Computed values

compound  space group  system  method  result  observed
GaP  -  -  DFT (PBEsol)  directionally averaged hole effective mass (harmonic mean) 0.206 m0; GH 53.03 GPa; modulus of elasticity (Hill average) 131.7 GPa; c11 134.6 GPa; c12 60.32 GPa  hole mass = 0.6 m_e (weighted average), shear modulus = 55.3 GPa (isotropic average of measured elastic constants), Young's modulus = 142 GPa, C11 = 141.2 GPa (single crystal, 300 K), C12 = 62 GPa
trigonal CdPb₂S₃  P-3m1  -  DFT (LDA)  c13 59.29 GPa; c33 102.3 GPa; c44 38.02 GPa; VRH Poisson's ratio 0.328; vL (polycrystal) 3.862 km/s; isotropic aggregate VS 1.953 km/s  -
tetragonal CMoZr  I4₁md  using the TiMoC cell parameters  DFT (PBEsol)  ab-plane electron-phonon resistivity at room temperature 62.47 micro-ohm cm; phonon resistivity ρph parallel to c at room temperature 121.4 micro-ohm cm; λ 0.673; electron mean free path λ (300 K) 2.393 nm  -
ZnTe  F-43m  at 1.5 GPa  LAK  calculated energy gap 1.9 eV  ZnTe (cubic, F-43m) at ambient pressure: band gap = 2.28 eV (300 K, direct)
cubic TaW₇  Pm-3  -  DFT (r2SCAN)  lowest Γ-point phonon frequency excluding acoustic modes (imaginary reported as negative) 99.06 cm-1; λ 0.325; electron mean free path λ (300 K) 7.925 nm  -
Rb  Im-3m  -  DFT (PBEsol)  compression modulus 3 GPa  bulk modulus = 2.6 GPa (cubic, 298 K)
tetragonal Ru₂TaTi  P4/mmm  -  DFT (PBEsol)  a-axis lattice constant 3.064 Å; c 6.296 Å; mass per unit volume 12.11 g cm⁻³; mean nearest-neighbor separation 2.659 Å  -
ScAuGe  P63mc  -4.5% biaxial strain in the (0001) plane  AM05  total energy per atom referenced to zero strain 69.69 meV/atom; average in-plane stress (σxx + σyy)/2 (tensile > 0) -14.12 GPa  -
tetragonal Au₂Y  I4/mmm  using the ScAu₂ cell parameters  DFT (r2SCAN)  calculated energy gap 0.0 eV  -
cubic InLi  Pm-3m  -  PET-OMat-S (machine-learned potential)  mean atomic volume 20 Å³ per atom  InLi (Fd-3m): volume = 19.53 Å³/atom (diffraction)
rock salt CaS  -  -  DFT (PBEsol)  mean atomic volume 22 Å³ per atom  volume = 23.03 Å³/atom (diffraction)
wurtzite CdTe  -  at 6 GPa  DFT (r2SCAN)  dilatation ΔV/V -10.77 %  -